Simulation summary

Q: What does GGA-PBEsol give for orthorhombic MgNiZn<sub>10</sub> intermetallic (Imm2, #44) (on the lattice of NiPdZn10)?
A: The electronic density of states near the Fermi level (within about 0.4 eV) is 0.210 states/eV per atom.

Q: What does r²SCAN give for orthorhombic Ag<sub>5</sub>Cu<sub>2</sub>Au intermetallic (Amm2, #38)?
A: The electronic density of states near the Fermi level (within about 0.4 eV) is 0.258 states/eV per atom and the energy relative to the ordered Pmm2 structure is 20.58 meV/atom.

Q: What does r²SCAN give for tetragonal TaMoRh<sub>2</sub> intermetallic (P4/mmm, #123)?
A: The electronic density of states near the Fermi level (within about 0.4 eV) is 0.680 states/eV per atom.

Q: What does HSE give for rhombohedral gold indium tin antimonide Au<sub>4</sub>In<sub>3</sub>Sn<sub>3</sub>Sb<sub>2</sub> (R3m, #160) (+1% biaxial strain in the (0001) plane, other dimensions held)?
A: The electronic density of states near the Fermi level (within about 0.4 eV) is 0.384 states/eV per atom.

Task: estimate the vdW-DF-cx result for HfZrSe2Te2 (P-3m1) (-0.5% biaxial strain in the (0001) plane).
Answer: electronic density of states near the Fermi level (within about 0.4 eV) 0.244 states/eV per atom

Task: estimate the EV93 result for Zr2Cr2AlC3 (P63/mmc).
Answer: electronic density of states near the Fermi level (within about 0.4 eV) 0.427 states/eV per atom, spin polarisation near the Fermi level 38.33 % and largest on-site spin moment 1.906 μB

Task: estimate the HSE result for monoclinic Mn<sub>2</sub>Ru<sub>5</sub>RhGa<sub>4</sub> intermetallic (Cm, #8) (+3% biaxial strain in the (010) plane) (remark: not the ground state).
Answer: electronic density of states near the Fermi level (within about 0.4 eV) 0.361 states/eV per atom, spin polarisation near the Fermi level 30.90 % and largest on-site spin moment 3.914 μB

Task: estimate the GGA-PBEsol result for orthorhombic NiPdIn<sub>2</sub> intermetallic (Pmm2, #25) (-0.5% biaxial strain in the (001) plane).
Answer: electronic density of states near the Fermi level (within about 0.4 eV) 0.411 states/eV per atom, strain energy per atom 0.499 meV/atom and mean in-plane stress (negative in compression) -1.041 GPa

Task: estimate the r²SCAN result for tetragonal Mn<sub>2</sub>RuGa intermetallic (P4/mmm, #123) (at 2 GPa).
Answer: electronic density of states near the Fermi level (within about 0.4 eV) 0.472 states/eV per atom and largest on-site spin moment 3.572 μB

Q: What does r2SCAN+SOC give for orthorhombic NbPd<sub>6</sub>Cu intermetallic (Amm2, #38)?
A: The electronic density of states near the Fermi level (within about 0.4 eV) is 0.691 states/eV per atom.

Task: estimate the SCAN result for orthorhombic tungsten arsenide WAs (Cmcm, #63) (-1.5% biaxial strain in the (001) plane).
Answer: electronic density of states near the Fermi level (within about 0.4 eV) 0.552 states/eV per atom

Task: estimate the AM05 result for Hf3C2Sb (P63/mmc) (+1.5% biaxial strain in the (0001) plane).
Answer: electronic density of states near the Fermi level (within about 0.4 eV) 0.355 states/eV per atom

Q: What does r²SCAN give for tetragonal calcium manganese oxide CaMnO<sub>2</sub> (P4/mmm, #123) (spins parallel)?
A: The electronic density of states near the Fermi level (within about 0.4 eV) is 0.181 states/eV per atom, the spin polarisation near the Fermi level is 9.16 % and the largest on-site spin moment is 3.477 μB.

Q: What does r²SCAN give for tetragonal Zr<sub>4</sub>CoGa intermetallic (P4/mcc, #124)?
A: The electronic density of states near the Fermi level (within about 0.4 eV) is 1.190 states/eV per atom.

Q: What does r²SCAN give for tetragonal Sr<sub>4</sub>Zn<sub>8</sub>SnGeSi<sub>6</sub> (I-42m, #121) (at 7.5 GPa)?
A: The electronic density of states near the Fermi level (within about 0.4 eV) is 0.154 states/eV per atom.

Task: estimate the HSE result for Fe3Pt12Al (P4/mmm).
Answer: electronic density of states near the Fermi level (within about 0.4 eV) 0.419 states/eV per atom, spin polarisation near the Fermi level -4.67 % and largest on-site spin moment 3.900 μB

Task: estimate the r²SCAN result for orthorhombic Ti<sub>12</sub>HfIn<sub>3</sub> intermetallic (Imm2, #44).
Answer: electronic density of states near the Fermi level (within about 0.4 eV) 1.088 states/eV per atom

Task: estimate the MS-PBEl result for monoclinic ZrNbSe<sub>3</sub>Te (Pm, #6) (-1.5% biaxial strain in the (001) plane).
Answer: electronic density of states near the Fermi level (within about 0.4 eV) 0.473 states/eV per atom

Task: estimate the SG4 result for SrIr2In9 (P6/mmm) (+1.2% biaxial strain in the (11-20) plane).
Answer: electronic density of states near the Fermi level (within about 0.4 eV) 0.318 states/eV per atom

Q: What does r²SCAN give for KCoF3 (P4/mmm)?
A: The electronic density of states near the Fermi level (within about 0.4 eV) is 0.698 states/eV per atom and the largest on-site spin moment is 2.731 μB.
In experiments on it, the ordered moment is 3.33 μB (powder, for Co, neutron diffraction).

Task: estimate the WC result for orthorhombic Y<sub>6</sub>AgIn<sub>5</sub> intermetallic (Cmmm, #65).
Answer: electronic density of states near the Fermi level (within about 0.4 eV) 0.664 states/eV per atom

Q: What does HSE06+D3(BJ) give for trigonal Ag<sub>8</sub>CuSn<sub>3</sub> intermetallic (P3m1, #156) (at 1 GPa) (remark: doubtful)?
A: The electronic density of states near the Fermi level (within about 0.4 eV) is 0.231 states/eV per atom.

Q: What does rVV10 give for monoclinic TaNbVWTe<sub>8</sub> (Cm, #8) (+1.5% biaxial strain in the (100) plane)?
A: The electronic density of states near the Fermi level (within about 0.4 eV) is 0.578 states/eV per atom, the spin polarisation near the Fermi level is -9.21 %, the largest on-site spin moment is 1.271 μB, the strain energy per atom is 4.411 meV/atom and the mean in-plane stress (negative in compression) is 1.613 GPa.

Q: What does revTPSS give for tetragonal Ta<sub>2</sub>CrFe intermetallic (P4<sub>2</sub>/mmc, #131)?
A: The electronic density of states near the Fermi level (within about 0.4 eV) is 0.715 states/eV per atom, the spin polarisation near the Fermi level is 22.26 % and the largest on-site spin moment is 0.657 μB.

Task: estimate the rev-vdW-DF2 result for trigonal Zr<sub>4</sub>S<sub>2</sub>Se<sub>5</sub>Te (P3m1, #156) (+1.5% biaxial strain in the (0001) plane) (remark: doubtful).
Answer: electronic density of states near the Fermi level (within about 0.4 eV) 0.252 states/eV per atom

Q: What does HSE give for trigonal Ni<sub>4</sub>Cu<sub>5</sub>Al<sub>3</sub> intermetallic (P3m1, #156)?
A: The electronic density of states near the Fermi level (within about 0.4 eV) is 0.321 states/eV per atom.

Q: What does GGA-PBEsol give for orthorhombic tantalum osmium phosphide TaOsP (Pnma, #62)?
A: The electronic density of states near the Fermi level (within about 0.4 eV) is 0.383 states/eV per atom.

Q: What does vdW-DF-cx give for triclinic La<sub>2</sub>Y<sub>3</sub>PdPt intermetallic (P-1, #2) (+1.5% biaxial strain in the (001) plane)?
A: The electronic density of states near the Fermi level (within about 0.4 eV) is 1.211 states/eV per atom.

Q: What does rev-vdW-DF2 give for Ge7SiC8 (R3m) (at 0.5 GPa)?
A: The electronic density of states near the Fermi level (within about 0.4 eV) is 0.163 states/eV per atom.

Q: What does GGA-PBEsol give for tetragonal Ta<sub>3</sub>Nb<sub>4</sub>Fe intermetallic (P4/mmm, #123) (spins alternating (110) planes)?
A: The electronic density of states near the Fermi level (within about 0.4 eV) is 1.105 states/eV per atom and the largest on-site spin moment is 0.158 μB.

Q: What does rev-vdW-DF2 give for CdGeTeO6 (P-31m) (-0.5% biaxial strain in the (0001) plane)?
A: The electronic density of states near the Fermi level (within about 0.4 eV) is 0.582 states/eV per atom, the strain energy per atom is 0.723 meV/atom and the mean in-plane stress (negative in compression) is -1.544 GPa.

Task: estimate the LDA result for rhombohedral Mg<sub>2</sub>CdGe<sub>4</sub>O<sub>7</sub> (R3m, #160).
Answer: electronic density of states near the Fermi level (within about 0.4 eV) 0.220 states/eV per atom